DFT results

Compound & Space group & Case & experimental value & Functional & Remark & Result \\
\hline
HfO$_{5}$W & Pm, no. 6 & - & - & PET-OMat-S (machine-learned potential) & - & lowest optical phonon at the zone centre (negative if imaginary) 27.73 cm⁻¹ \\
spinel Al$_{2}$CdO$_{4}$ & - & - & - & GGA-PBE & - & Poisson's ratio (Hill average) 0.327; longitudinal speed of sound in a polycrystal 7.265 km/s; transverse speed of sound in a polycrystal 3.685 km/s; elastic Debye temperature 555.0 K \\
AlGaO$_{3}$ & Cm, no. 8 & biaxially strained by -0.5% in the (001) plane & AlGaO3 (alloy, R-3c): band gap = 6.45 eV (film, XPS energy-loss onset) & HSE06@PBE & - & calculated smallest direct gap 4.937 eV \\
Nb$_{2}$O$_{10}$Zr$_{3}$ & C2/m, no. 12 & - & - & DFT-LDA & doubtful & density of states within about 0.4 eV of the Fermi level 0.481 states/eV per atom \\
ordered Hg$_{0.5}$Zn$_{0.5}$Te & P$\bar{4}$m2, no. 115 & biaxially strained by +1.5% in the (110) plane & - & GGA-PBE & - & strain normal to the (110) plane -1.857 % \\
Al$_{2}$LuO$_{6}$Y & P4/mmm, no. 123 & - & - & WC & - & calculated smallest direct gap 3.550 eV \\
GeSSe & P3m1 & - & - & PBE+D3(BJ) & doubtful & lowest optical phonon at the zone centre (negative if imaginary) 130.7 cm⁻¹ \\
Ru$_{2}$TaTi & P4/mmm, no. 123 & keeping the TiWRu$_{2}$ lattice & - & GGA-PBEsol & - & mean distance to the nearest neighbour 2.626 Å; mean distance from the Ta site to its 14 nearest neighbours 2.868 Å \\